When LaPdZn (space group P-62m) is calculated with r²SCAN, the E_f is -0.71 eV atom⁻¹. When SrNiIrSb2 (space group P4/nmm) is calculated with r²SCAN, the bulk modulus B is 99 GPa. We ran r²SCAN+D3 on Sr2Zr2TeSe5 (space group #11) and found that its volumetric mass density is 5.46 g/cm3, its signed distance to the hull of all other phases (positive above) is 23 meV per atom and its density of states at the Fermi level is 0.04 per eV per atom. When CdB2S4 (space group I-4) is calculated with PBE, the volume per atom is 17.4 Å³/atom. We ran r²SCAN+U on FeOsF8 (space group #12) and found that its volume per atom is 13.1 Å³/atom. When KCuSc2Se4 (space group R3m) is calculated with mBJ, the theoretical TB-mBJ direct–fundamental bandgap difference ΔEg is 0.29 eV. When RaMnO2 (space group #92) is calculated with r²SCAN+U, the largest atom-resolved magnetic moment is 3.97 Bohr magnetons, the volume magnetization μ0M is 0.00 T and the energy change from FM to the most stable non-FM ordering is -38.1 meV per magnetic atom. We ran r²SCAN+U on Ba3FeTa2O9 (space group #164) and found that its theoretical bandgap energy is 1.91 eV. When NaAg4P2 (space group #65) is calculated with r²SCAN+rVV10, the E_f is -0.11 eV atom⁻¹. We ran HSE06 on elpasolite Rb2KScF6 and found that its theoretical minimum direct energy gap is 8.68 eV. When KBe4SbO7 (space group #216) is calculated with r²SCAN, the volume per atom is 8.9 Å³/atom. When Re3Ni3IrPt (space group P-6m2) is calculated with r²SCAN, the shear modulus of elasticity is 121 GPa and the Young's modulus (Y) is 323 GPa. We ran PBE on Sr2Si (space group #129) and found that its E_f is -0.28 eV atom⁻¹. In the lab, Sr2Si (Pnma) shows a formation enthalpy of -119.1 kJ/mol (powder, 298 K, Knudsen effusion mass spectrometry and weight loss). When RbTiTe2 (space group #160) is calculated with r²SCAN, the volumetric mass density is 4.94 g/cm3, the signed distance to the hull of all other phases (positive above) is 55 meV per atom and the atomization energy per atom is 3.50 eV atom⁻¹. When KRh2Te2 (space group #139) is calculated with r²SCAN, the net magnetization is 0.18 μB per atom. When Ca3In2Si3O12 (space group #230) is calculated with r²SCAN, the net magnetization is 0.00 μB per atom. When Ta4Te (space group #129) is calculated with PBE, the net magnetization is 0.00 μB per atom. When GdScGe (space group #139) is calculated with PBE, the volumetric mass density is 6.39 g/cm3, the signed distance to the hull of all other phases (positive above) is -21 meV per atom, the atomization energy per atom is 4.59 eV atom⁻¹ and the density of states at the Fermi level is 0.70 per eV per atom. When Lu3ScO6 (space group #148) is calculated with r²SCAN, the E_f is -3.86 eV atom⁻¹. When LiMnTiBr6 (space group P312) (double counting: following, kelvin: 600) is calculated with PBEsol+DMFT at 600 K, paramagnetic, the DMFT band gap in the paramagnetic phase is 0.6 eV, the max. long-lived local moment mz (DMFT, PM phase) is 4.9 Bohr magnetons and the largest equal-time local moment along one axis in DMFT is 4.87 Bohr magnetons. When TiCrIr2B2 (space group P-62m) is calculated with r²SCAN, the net magnetization is 0.11 μB per atom. As measured, TiCrIr2B2 (phase not stated) has a saturation moment per atom of 0.0083 μB (2 K, at 5 T). We ran r²SCAN+U on Cs2MnPdCl6 (space group #123) and found that its E_f is -1.64 eV atom⁻¹. We ran r²SCAN+U on CuFeO(AsO4) (space group #15) and found that its E_f is -1.34 eV atom⁻¹. We ran r²SCAN+rVV10 on wurtz-stannite Cu2MnSiSe4 and found that its E_f is -0.50 eV atom⁻¹.